DFT results

triclinic C5H3ClN2O2 (P1, No. 1), under 6 GPa / HSE06+D3(BJ) / computed energy band gap 3.33 eV
hexagonal Zn6SeS5 (P-62m, No. 189) / mBJ / computed energy band gap 1.76 eV
cubic In4Sb3Bi (P-43m, No. 215), (001)-plane biaxial strain: +4.5% / LDA (VWN) / computed energy band gap 0.00 eV
Rb2HfF6 (Fm-3m) / DD-r²SCANH / computed energy band gap 13.03 eV
NiTe (Cmcm) / DFT-HSE06 / computed energy band gap 0.00 eV
triclinic CsRbHOCl (P1, No. 1) / DFT (LDA) / computed energy band gap 2.96 eV
tetragonal InAuCu2Sn8 (I4/mmm, No. 139) / HSE12s / computed energy band gap 0.00 eV
CsCO3 (R-3c) / MS2 / computed energy band gap 0.00 eV
MnPtH6 (R-3) / DFT-HSE06 / computed energy band gap 2.68 eV
Hf2ZrTiO8 (Cmm2), +2.4% biaxial strain in the (001) plane, other dimensions held / DFT (LDA) / computed energy band gap 2.42 eV
trigonal Li6NI3 (P-3m1, No. 164) / DFT-HSE06 / computed energy band gap 3.01 eV
monoclinic Mg2NiN2 (C2/m, No. 12) / DFT-HSE06 (remark: doubtful) / computed energy band gap 0.94 eV
triclinic RbScGeBr3Cl3 (P1, No. 1) / LC-ωPBE / computed energy band gap 9.15 eV
InAl4AsSb4 (R3m) / AM05 / computed energy band gap 0.00 eV
rhombohedral Ba2Ag (R-3m, No. 166) / DFT-PBEsol / computed energy band gap 0.00 eV
monoclinic Ta4Te5Se3 (Cm, No. 8) / DFT (LDA) / computed energy band gap 0.00 eV
cubic strontium aluminum niobate (Sr2AlNbO6) (Fm-3m, No. 225) / N12-SX / computed energy band gap 4.79 eV
Hg2AlBiO6 (R3) / DFT-HSE06 / computed energy band gap 1.23 eV
monoclinic Ba2SiGeO6 (P21, No. 4) / DFT (LDA) / computed energy band gap 3.88 eV
trigonal Mo2CrS2Se4 (P3m1, No. 156), -3% biaxial strain in (0001), no Poisson relaxation / HSEsol (remark: not the ground state; doubtful) / computed energy band gap 0.17 eV
orthorhombic Ba2TaNO3 (Cmcm, No. 63) / DD-r²SCANH / computed energy band gap 2.54 eV
herzenbergite (tin monosulfide), +2% strain applied along the [001] axis / HISS / computed energy band gap 1.56 eV [experimental value: unstrained SnS (Pnma): band gap 1.06 eV (single crystal, XPS and inverse photoemission)]
hexagonal KHgBiF6 (P-6, No. 174) / evGW@r²SCAN / computed energy band gap 6.67 eV
orthorhombic germanium dioxide (GeO2) (Pnma, No. 62) / r²SCAN0 / computed energy band gap 6.07 eV [experimental value: GeO2 (amorphous): optical gap 5.63 eV]